formula; symmetry; system; functional; result; experimental value
orthorhombic Mo₂N₅V(043) surface; #63; -; r²SCAN+rVV10; γ_surf 0.98 J/m²; -
beta-Li₃O₄Ta; -; -; HSE; "computed minimum direct energy gap 6.31 eV; computed band gap with SOC 6.21 eV"; smallest direct gap 4.85 eV (diffuse reflectance)
trigonal BaIr₂O₆(0001) surface; #162; -; r²SCAN; valence band maximum below the vacuum level 2.86 eV; -
SrYRh2; Pmmn; -; GGA-PBEsol; "shear modulus of elasticity 23 GPa; E-modulus 60 GPa"; -
monoclinic N₄O₈Rb₃Ti₈; #11; -; r²SCAN; "shear modulus of elasticity 52 GPa; E-modulus 139 GPa"; -
rock-salt MgSe; Fm-3m; -; r²SCAN; B_0 66 GPa; bulk modulus 62.8 GPa (powder, energy-dispersive X-ray diffraction under pressure)
trigonal BaIr₂P₂; #154; -; r²SCAN+rVV10; net spin moment 0.00 μ_B/atom; -
cubic Mg₂O₁₂Rb₂W₃; #198; -; r²SCAN; net spin moment 0.00 μ_B/atom; -
tetragonal GeHfY; #129; -; r²SCAN; "ρ_calc 8.25 g/cm³; E_compound − E_competing phases 34 meV atom⁻¹; cohesive energy per atom 5.53 eV/atom; DOS at E_F 0.58 per eV per atom"; -
rhombohedral AlNiSi(0001) surface; #166; without spin polarization; r²SCAN; γ_surf 1.42 J/m²; -
rhombohedral Ca₃MoO₆; #167; element: Li; r²SCAN+U; "mean lithium binding energy at interstitial sites 2.14 eV; average Li intercalation voltage 2.14 V; relative volume change on filling with lithium -0.2 %; number of Li atoms inserted per formula unit 0.5; energy of the Li-filled structure relative to competing phases 37 meV atom⁻¹"; -
hexagonal BeGeO₄Sr; #173; -; r²SCAN; atomic volume 12.8 Å3/atom; -
tetragonal Bi₂Mg₅Te₂; #115; -; r²SCAN+rVV10; computed VBM–CBM gap 1.21 eV; -
NdAg2In; Fm-3m; -; r²SCAN; "ρ_calc 8.86 g/cm³; E_compound − E_competing phases -13 meV atom⁻¹; DOS at E_F 0.32 per eV per atom"; -
orthorhombic La₂OSn; #63; -; r²SCAN; "shear modulus of elasticity 32 GPa; E-modulus 82 GPa"; -
wurtzite CSi; -; -; G0W0@r²SCAN, before the exciton; computed G0W0 band gap without excitonic effects 3.52 eV; -
ZrCu2Zn3; P6/mmm; -; r²SCAN; B_0 132 GPa; -
cubic Cu₃Ga₂O₁₂W₂; #201; -; r²SCAN+U; "computed minimum direct energy gap 2.02 eV; computed band gap with SOC 2.01 eV"; -
tetragonal Se₂Ta₃(001) surface; #139; -; r²SCAN+rVV10; work function Φ 3.78 eV; -
AgIn(CO3)2; R-3; -; HSE; atomic volume 12.0 Å3/atom; -
Co3Ni2Pt; C2; -; r²SCAN; E_f -0.05 eV/atom; -
rhombohedral B₂FeMoO₆; #148; -; r²SCAN+U; B_0 195 GPa; -
tetragonal AlGeNdO₆Sr; #84; -; r²SCAN; E_f -3.02 eV/atom; -
tetragonal BrCa₈H₂ISb₄(101) surface; #97; -; r²SCAN; γ_surf 0.10 J/m²; -